DFT results

Task: estimate the r2SCAN meta-GGA result for SiO₂ (No. 20) (-3% biaxial strain in the (100) plane).
Answer: computed VBM–CBM gap 6.45 eV
As measured, unstrained SiO2 (amorphous, fused silica) has a band gap of 8.9 eV.

Q: What does HSE06 hybrid DFT give for a sheet of GeS (on the lattice of GeSe)?
A: The electron affinity (EA) is 3.34 eV.

Q: What does SevenNet-0+D3(BJ) (machine-learned potential) give for SrBaHf2O6 (P4/mmm)?
A: The lowest q = 0 optical phonon frequency ν_opt (minus sign if imaginary) is 43.56 cm-1.

Task: estimate the DFT (PBE) result for the Ca-Cu compound CaCu₅ (No. 216) (on the lattice of CaAu5) (remark: doubtful: the k-mesh, or the interpolation on it, may be too coarse).
Answer: DOS at the Fermi level 0.490 states/eV per atom

Task: estimate the DFT (PBE) result for Cu3NbSe2S2 (Cmm2) (+1% biaxial strain in the (001) plane, other dimensions held).
Answer: harmonic average of the effective mass of holes over crystal directions 0.716 m_0, elastic strain energy 1.119 meV per atom and average in-plane stress (σxx + σyy)/2 (tensile > 0) 0.940 GPa

Q: What does DFT (PBE) give for Pd4AuCuSn2 (Amm2)?
A: The near-Fermi-level density of states (DOS, window half-width ≈ 0.2 eV) is 0.405 states/eV per atom.

Task: estimate the MACE-MPA-0 (machine-learned potential) result for monoclinic CoGe (No. 12).
Answer: volume per atom 13.2 Å³/atom

Q: What does PBE0@PBE give for HgTe (P3221)?
A: The computed VBM–CBM gap is 1.71 eV.
Experimentally, HgTe (F-43m) has a band gap of 0 eV (a semimetal, at an unstated temperature).

Q: What does PBE+D3(BJ) give for W₄SSe₇ (No. 6)?
A: The lattice constant a is 5.652 Å, the cell parameter along the b axis is 3.264 Å, the c-axis length is 12.73 Å, the volumetric mass density is 9.335 g/cm³, the average nearest-neighbor distance ⟨dNN⟩ is 2.503 Å and the lattice angle β of the conventional cell is 90.01 degrees.

Q: What does DFT (PBEsol) give for In₂GaAlSbAs₃ (No. 25) (-2% uniaxial strain along [010]) (remark: doubtful: the gap is so narrow that the bands may be crossed or inverted)?
A: The computed direct band gap is 0.065 eV.

Task: estimate the HSEsol result for BaSrRuSnO₆ (No. 82).
Answer: net spin moment 0.20 Bohr magnetons per atom

Q: What does WC give for CaF₂ (calcium fluoride) (No. 225)?
A: The ΔEf is -4.00 eV atom⁻¹.
As measured, CaF2 (Fm-3m) has a formation enthalpy of -1228 kJ/mol (298 K).